With r2SCAN+U, we obtain for LiFeRuO₄ (Cm) a density of 5.15 g/cm³, an energy above competing phases of 59 meV/atom and a states at Fermi level of 0.15 per eV per atom. Calculations on Ru₂ZrSi (Fm3̄m) with r2SCAN+rVV10 yield a volume of 14.6 Å³/atom. With r²SCAN, we obtain for Ag5Bi3O12 (R-3) a net magnetic moment of 0.00 μB/atom. Calculations on Sr₂FeN₂ (C2/m) with r²SCAN yield a formation energy of -0.74 eV/atom. With HSE, we obtain for silver iodide (AgI) (F4̄3m) a calculated least direct gap of 2.51 eV and a density of 5.36 g/cm³. Measurements on it find a band gap of 2.8 eV (zincblende) and a density of 5.69 g/cm³ (miersite, cubic, 298 K, X-ray cell volume). With r2SCAN+rVV10, we obtain for TlFe₂Se₂ (C2/m) a largest atomic moment of 3.00 μB, a magnetisation of 0.00 T and a lead of parallel spins over the best other order of -38 meV per magnetic atom. With r2SCAN+rVV10, we obtain for CsPaTe₃ (I4/mcm) a calculated least direct gap of 0.56 eV. Calculations on Cs₂Al₂As₂O₇ (Imm2) with r2SCAN+rVV10 yield a density of 4.01 g/cm³, an energy above competing phases of -27 meV/atom and a cohesive energy of 5.05 eV/atom. With r²SCAN, we obtain for TlAuS₂ (P4/mbm) a density of 7.67 g/cm³, an energy above competing phases of 12 meV/atom and a cohesive energy of 3.10 eV/atom. Calculations on SiO2 (Fd-3m) with HSE yield a volume of 16.9 Å³/atom. In the lab, it shows a volume of 15.04 Å³/atom (diffraction). With GGA-PBE, we obtain for Zr₂F₇ (P2₁/m) a density of 3.88 g/cm³, an energy above competing phases of 43 meV/atom and a cohesive energy of 5.83 eV/atom. With r2SCAN+rVV10, we obtain for beta-vanadium pentoxide a calculated least direct gap of 2.11 eV. When V2O5 (Pmmn) is measured, the smallest direct gap is 2.3 eV (powder, diffuse reflectance). Calculations on Mg₃Ni₂In₁₂ (I4/mmm) with r²SCAN yield a formation energy of -0.06 eV/atom. Calculations on cadmium hexafluorozirconate (CdZrF₆) (Fm3̄m) (compare: mixture) with LDA against the same mixture yield an energy in LDA above the mixture of its competing phases of 78 meV per atom. With PBEsol, at 300 K with vibrations, we obtain for Tl₂YCuTe₃ (P6₃/mmc) a volume at 300 K with vibrations by PBEsol of 30.67 Å³ per atom. Calculations on TiTaNi (Fddd) with GGA-PBE yield a formation energy of -0.26 eV/atom. With r2SCAN+rVV10, we obtain for ZrP2S6 (P42/m) a density of 2.69 g/cm³, an energy above competing phases of -14 meV/atom and a cohesive energy of 4.30 eV/atom. With r²SCAN, we obtain for ordered Ba₀.₅Sr₀.₅PbO₃ (P2₁/m) a formation energy of -1.91 eV/atom. With r2SCAN+rVV10, we obtain for Cs2RbInCl6 (R-3) a net magnetic moment of 0.00 μB/atom. Calculations on TlTaWO6 (Ima2) with HSE yield a calculated least direct gap of 4.79 eV, a density of 7.82 g/cm³ and an energy above competing phases of -34 meV/atom. Calculations on Mn₂FeZnC (P4/mmm) (double counting: fixed, kelvin: 600) with PBEsol+DMFT at 600 K with a fixed double counting, paramagnetic yield a paramagnet's gap by DMFT of 0.0 eV, a paramagnet's largest lasting local moment along one axis by DMFT of 2.7 μB and a largest instantaneous local moment along one axis by DMFT of 3.09 μB. Calculations on LiMn₂O₃(OH)₃ (Cm) with r²SCAN yield a formation energy of -1.71 eV/atom. Calculations on ordered CaGe₀.₅Si₀.₅N₂ (I4̄) with r²SCAN yield a net magnetic moment of 0.00 μB/atom. With r2SCAN+rVV10, we obtain for Sr₃Co₂O₅(OH)₂·2H₂O (P1) a volume of 10.6 Å³/atom.